First-principles data

ordered SrTe₀.₂₅Se₀.₇₅ (space group Pm3̄m, cubic)
functional: PET-OMAD-S (machine-learned potential)
shear modulus (Hill average): 25.88 GPa
Young's modulus (Hill average): 65.28 GPa
highest zone-centre vibration of the computed cell: 169.9 cm⁻¹
energy of mixing from SrSe and SrTe in the Fm-3m structure: 30.11 meV/atom
Poisson's ratio (Hill average): 0.261
longitudinal speed of sound in a polycrystal: 4.118 km/s

rock salt BaTe (space group Fm3̄m, cubic)
functional: LDA
shear modulus (Hill average): 19.18 GPa
Young's modulus (Hill average): 48.76 GPa
elastic constant C11: 88.26 GPa
elastic constant C12: 9.17 GPa
elastic constant C44: 11.27 GPa
highest zone-centre vibration of the computed cell: 109.3 cm⁻¹

Si5 Sn1 (space group R32, rhombohedral)
functional: PET-MAD-S 1.6 (machine-learned potential)
shear modulus (Hill average): 15.16 GPa
Young's modulus (Hill average): 42.25 GPa
elastic constant C11: 75.80 GPa
elastic constant C12: 47.70 GPa
elastic constant C13: 80.58 GPa
elastic constant C33: 140.0 GPa

As1 B1 Ga1 N1 (space group P6̄m2, hexagonal), -1% (0001) biaxial strain
functional: PBE+D3(BJ)
shear modulus (Hill average): 41.09 GPa
Young's modulus (Hill average): 105.6 GPa
elastic constant C11: 417.4 GPa
elastic constant C12: 167.8 GPa
elastic constant C13: 4.62 GPa
elastic constant C33: 30.64 GPa

B2 N1 P1 (space group P3m1, trigonal)
functional: PET-OMat-S (machine-learned potential)
shear modulus (Hill average): 179.5 GPa
Young's modulus (Hill average): 418.9 GPa
elastic constant C11: 425.4 GPa
elastic constant C12: 76.31 GPa
elastic constant C13: 75.65 GPa
elastic constant C33: 602.1 GPa

TiW2Al (space group P4/mmm)
functional: PET-OMAD-S (machine-learned potential)
shear modulus (Hill average): 58.51 GPa
Young's modulus (Hill average): 158.5 GPa
elastic constant C11: 219.1 GPa
elastic constant C12: 187.2 GPa
elastic constant C13: 120.3 GPa
elastic constant C33: 348.7 GPa

InAlN2 (space group P3m1)
functional: PET-OMAD-S (machine-learned potential)
shear modulus (Hill average): 70.64 GPa
Young's modulus (Hill average): 184.6 GPa
elastic constant C11: 252.6 GPa
elastic constant C12: 115.1 GPa
elastic constant C13: 94.34 GPa
elastic constant C33: 325.2 GPa

Ti3AlC (space group Pm-3m)
functional: PET-OMAD-S (machine-learned potential)
shear modulus (Hill average): 91.84 GPa
Young's modulus (Hill average): 228.5 GPa
elastic constant C11: 308.2 GPa
elastic constant C12: 68.88 GPa
elastic constant C44: 76.86 GPa
Poisson's ratio (Hill average): 0.244
observed: shear modulus = 83.4 GPa (powder), Young's modulus = 208.9 GPa (powder), Poisson's ratio = 0.25 (powder)

ScP (space group Fm-3m), on the lattice of ScAs
functional: PET-OMat-S (machine-learned potential)
shear modulus (Hill average): 49.57 GPa
Young's modulus (Hill average): 118.3 GPa
elastic constant C11: 134.9 GPa
elastic constant C12: 28.95 GPa
elastic constant C44: 47.44 GPa
Poisson's ratio (Hill average): 0.193

chalcopyrite CuGaTe2 (space group I-42d)
functional: PBEsol
shear modulus (Hill average): 26.59 GPa
Young's modulus (Hill average): 68.86 GPa
elastic constant C11: 79.16 GPa
elastic constant C12: 44.83 GPa
elastic constant C13: 44.45 GPa
observed: Young's modulus = 60.4 GPa (chalcopyrite, ultrasound)

MoNiAl2 (space group Fm-3m)
functional: PET-OMAD-S (machine-learned potential)
shear modulus (Hill average): 49.33 GPa
Young's modulus (Hill average): 134.2 GPa
elastic constant C11: 204.4 GPa
elastic constant C12: 138.9 GPa
elastic constant C44: 64.92 GPa
Poisson's ratio (Hill average): 0.361

rock-salt PbSe (space group Fm-3m), at 6 GPa
functional: PBEsol
shear modulus (Hill average): 35.62 GPa
Young's modulus (Hill average): 93.01 GPa
elastic constant C11: 206.3 GPa
elastic constant C12: 16.45 GPa
elastic constant C44: 15.84 GPa
Poisson's ratio (Hill average): 0.306
observed: PbSe (Fm-3m) at ambient pressure: shear modulus = 26.2 GPa (isotropic average of measured elastic constants), Poisson's ratio = 0.27 (polycrystal); PbSe (clausthalite, Fm-3m) at ambient pressure: Young's modulus = 66.9 GPa; PbSe (cubic, Fm-3m) at ambient pressure: C11 = 117.8 GPa (single crystal, 298 K), C12 = 19 GPa, C44 = 15.53 GPa (single crystal, 298 K)

HfZr2N3 (space group P-3m1)
functional: SevenNet-0 (machine-learned potential)
shear modulus (Hill average): 97.66 GPa
Young's modulus (Hill average): 261.2 GPa
elastic constant C11: 392.5 GPa
elastic constant C12: 195.9 GPa
elastic constant C13: 217.0 GPa
elastic constant C33: 363.6 GPa

Li2AgIn (space group F-43m)
functional: PET-OMAD-S (machine-learned potential)
shear modulus (Hill average): 18.77 GPa
Young's modulus (Hill average): 49.94 GPa
elastic constant C11: 57.79 GPa
elastic constant C12: 44.49 GPa
elastic constant C44: 36.40 GPa
Poisson's ratio (Hill average): 0.330

TiHfCN (space group P3m1)
functional: PET-MAD-S 1.6 (machine-learned potential)
shear modulus (Hill average): 140.8 GPa
Young's modulus (Hill average): 351.9 GPa
elastic constant C11: 465.7 GPa
elastic constant C12: 130.2 GPa
elastic constant C13: 102.3 GPa
elastic constant C33: 509.9 GPa

Al1 Cu1 Ni1 (space group P3m1, trigonal)
functional: EAM (force field)
remark: doubtful: it relaxed to a cell whose proportions differ from the given one's by over 8%
shear modulus (Hill average): 24.65 GPa
Young's modulus (Hill average): 65.87 GPa
elastic constant C11: 109.5 GPa
elastic constant C12: 48.81 GPa
elastic constant C13: 38.94 GPa
elastic constant C33: 131.0 GPa